1. rhombohedral HgZnSSe (R3m, no. 160): PBE V/N 25.2 Å^3/atom
2. α-quartz SiO2 (P3121): PBE V/N 13.4 Å^3/atom; vs observed: volume 12.62 Å³/atom (diffraction)
3. cuprite-type silver(I) oxide: SevenNet-l3i5+D3(BJ) (machine-learned potential) V/N 18.3 Å^3/atom; vs observed: volume 17.98 Å³/atom (diffraction)
4. trigonal SrGaSiH (P3m1, no. 156): PET-OMat-S (machine-learned potential) V/N 18.9 Å^3/atom; vs observed: volume 19.00 Å³/atom (diffraction)
5. orthorhombic CdMg3O4 (Amm2, no. 38): MACE-MPA-0 (machine-learned potential) V/N 13.9 Å^3/atom
6. trigonal InAl2As3 (P3m1, no. 156): PET-OMat-S (machine-learned potential) V/N 25.4 Å^3/atom
7. NiSi (Pmmn): AM05 V/N 11.2 Å^3/atom; vs observed: NiSi (Pnma): volume 12.15 Å³/atom (diffraction)
8. monoclinic Cd4ZnSe5 (Cm, no. 8): PBEsol V/N 26.8 Å^3/atom
9. hexagonal LaCu2 (P6/mmm, no. 191): SevenNet-0 (machine-learned potential) V/N 20.6 Å^3/atom; vs observed: volume 20.81 Å³/atom (diffraction)
10. tetragonal Ag12In2GaSn (I4/mmm, no. 139): PBEsol V/N 17.3 Å^3/atom
11. LaYAl2O6 (R32): WC V/N 10.5 Å^3/atom
12. hexagonal Na3Cl2Br (P-6m2, no. 187): PBEsol+D3 V/N 23.1 Å^3/atom
13. zinc-blende ZnS: Stillinger-Weber (force field) V/N 19.7 Å^3/atom; vs observed: volume 20.51 Å³/atom (diffraction)
14. cubic Mg3ZnO4 (Pm-3m, no. 221): PET-OMat-S (machine-learned potential) V/N 9.8 Å^3/atom
15. monoclinic In2Ga2As2BiSb (Pm, no. 6): PET-OMat-S (machine-learned potential) V/N 30.7 Å^3/atom
16. TaNbAsP (Imm2): PET-OMat-S (machine-learned potential) V/N 16.9 Å^3/atom
17. orthorhombic Nb2AlGa5 (Cmmm, no. 65): PBE V/N 16.0 Å^3/atom
18. orthorhombic Hf2ZrTiN4Br4 (Fmm2, no. 42): PBE+D3(BJ) V/N 20.4 Å^3/atom
19. NaCl-type thorium mononitride: MACE-MPA-0 (machine-learned potential) V/N 17.4 Å^3/atom; vs observed: volume 17.07 Å³/atom (diffraction)
20. orthorhombic HfZrSi2S2 (Imma, no. 74): r2SCAN V/N 16.8 Å^3/atom
21. tetragonal Hf2CN (P4/mmm, no. 123): LDA V/N 11.6 Å^3/atom
22. monoclinic silicon disulfide (SiS2) (P2_1/c, no. 14): r2SCAN+rVV10 V/N 22.9 Å^3/atom; vs observed: SiS2 (I-42d): volume 21.34 Å³/atom (diffraction)
23. Hg2Mg5ZnS4Te4 (P1): PBEsol V/N 27.4 Å^3/atom
24. ZrTiSi2O8 (P1): PBEsol (remark: doubtful) V/N 18.3 Å^3/atom
25. tetragonal CaMgF4 (P4/mmm, no. 123): PBE V/N 12.2 Å^3/atom
26. B3 aluminum arsenide: PBE V/N 23.6 Å^3/atom; vs observed: volume 22.67 Å³/atom (diffraction)
27. orthorhombic TiSnS4 (Imma, no. 74): PBEsol V/N 21.6 Å^3/atom
28. trigonal silicon carbide (SiC) (P3m1, no. 156): Tersoff (force field) V/N 10.5 Å^3/atom; vs observed: SiC (R3m): volume 10.33 Å³/atom (diffraction)
29. cubic Al3InP4 (P-43m, no. 215): PBE V/N 22.1 Å^3/atom
30. trigonal CdZnSe2 (P3m1, no. 156): MACE-MPA-0 (machine-learned potential) V/N 26.9 Å^3/atom
31. W2CoPtP2 (Pmn21): MACE-MPA-0 (machine-learned potential) V/N 13.4 Å^3/atom
32. tetragonal MoTaO4 (P-42_1m, no. 113): LDA V/N 11.1 Å^3/atom